Calculated properties

- TiTa3C2 (space group #156): DFT (PBEsol) lowest optical-branch frequency at the BZ center (negative for an imaginary mode) 27.05 cm^-1
- hexagonal FeGe (space group P6/mmm), -1.2% uniaxial strain along [1-100]: PBEsol+DMFT maximum dynamically screened moment of a d shell in the paramagnetic state 1.297 Bohr magnetons, max. instantaneous d moment 2.051 Bohr magnetons, quasiparticle mass enhancement 2.888
- VNbSiGe (space group Pmm2): HSE06 hybrid DFT calculated Eg 0.0 eV
- TiPt2S3Se3 (space group P3m1): rev-vdW-DF2 (remark: doubtful: it includes the strain energy of another functional's geometry) E_f -0.7 eV per atom
- 1T-hafnium diselenide, +2% [0001] uniaxial strain: DFT-LDA calculated Eg (direct) 1.342 eV; vs experimental value: unstrained HfSe2 (1T, P-3m1): smallest direct gap 2.02 eV (reflectivity)
- Sr2LaSbO6 (space group C2/m): TASK (remark: doubtful) hole eff. mass (directional harmonic avg.) 1.787 m_0
- Ba2PbSnSe3S (space group #6), -1% [001] uniaxial strain: DFT (PBEsol) (remark: doubtful) minimum distance from Se to its nearest neighbors 2.931 Å
- brookite titanium dioxide, +4.5% [100]/[001] shear strain: r2SCAN+D3(BJ)-ATM strain energy Es 7.475 meV/atom, shear component of the stress tensor 4.979 GPa
- NaLiCdO2 (space group #12): r2SCAN+D3(BJ) cell volume per atom 12 Å³ per atom
- TiTa2W (space group #123), lattice parameters set to TiTa2Cr values: HISS+SOC calculated Eg 0.0 eV
- SrHfO3 (space group Cmcm), on the lattice of SrPtO3: DFT-LDA calculated Eg (direct) 2.983 eV; vs experimental value: SrHfO3 (Pnma): band gap 6.1 eV (film, spectroscopic ellipsometry)
- Ca2PbSe3 (space group #164): DFT-LDA conduction-band effective mass 0.21 m_0
- CdZrSeO6 (space group #149): DFT (PBEsol) incompressibility 121 GPa
- BN (space group F-43m): r2SCAN50 cell volume per atom 6 Å³ per atom; vs experimental value: volume 5.91 Å³/atom (diffraction)
- GeBi4Te7 (space group #164), +4.5% [1-100]/[0001] shear strain: HSE06 hybrid DFT calculated Eg 0.9 eV; vs experimental value: unstrained GeBi4Te7 (P-3m1): band gap 0.21 eV (electrical resistivity)
- MoGeO2 (space group #12), biaxially strained by -3% in the (010) plane, cell otherwise fixed: TPSS electronic density of states near the Fermi level (within about 0.2 eV) 0.319 states/eV per atom, average vF 6.467 10⁵ m/s